Simulation summary

monoclinic SSe3Sn3 in #11; DFT-HSE06; theoretical band gap: 0.98 eV
monoclinic BaS2 in #15; r2SCANh; theoretical band gap: 2.65 eV; vs experiment: BaS2 (C2/c): band gap 2.72 eV (nanostructure, diffuse reflectance)
orthorhombic Se3SrZr in #62; DFT-HSE06; theoretical band gap: 0.83 eV
monoclinic Na3O4Sb in #13; DFT-HSE06; theoretical band gap: 4.15 eV
rhombohedral AcGaO3 in #167; DFT-HSE06; theoretical band gap: 4.86 eV
pyrite-type RuS2; GW (G0W0 from HSE06); theoretical band gap: 1.39 eV; vs experiment: band gap 1.25 eV (pyrite, n-type)
tetragonal AlInLi2Se4 in #82; DFT-HSE06; theoretical band gap: 3.19 eV
rhombohedral GdKS2 in #166; DFT-r2SCAN; theoretical band gap: 2.77 eV; vs experiment: GdKS2 (R-3m): band gap 3.76 eV (doped, band edge in photoluminescence excitation)
Ba4SnS5 in R-3m; G0W0 with spin-orbit coupling; theoretical band gap: 2.36 eV
RbSbS3 in P21; r2SCAN+rVV10; theoretical band gap: 1.92 eV
19H-CSi in #156; GW (G0W0 from HSE06); theoretical band gap: 3.43 eV; vs experiment: CSi (3C): band gap 2.3 eV (indirect; same value listed for 0 K and room temperature)
A15 Mo3Pt; DFT-r2SCAN; theoretical band gap: 0.00 eV; vs experiment: band gap 0 eV (A15, a metal, no gap)
Ga(SH)S in Pna21; DFT-HSE06; theoretical band gap: 3.79 eV
Ba2MgTe3 in Pnma; DFT-r2SCAN; theoretical band gap: 1.97 eV
defect chalcopyrite Ga2Te4Zn; DFT-HSE06; theoretical band gap: 1.89 eV; vs experiment: band gap 1.35 eV (defect chalcopyrite, 298 K, structure assignment uncertain)
monoclinic B2H4Li2O8 in #14; DFT-HSE06; theoretical band gap: 6.09 eV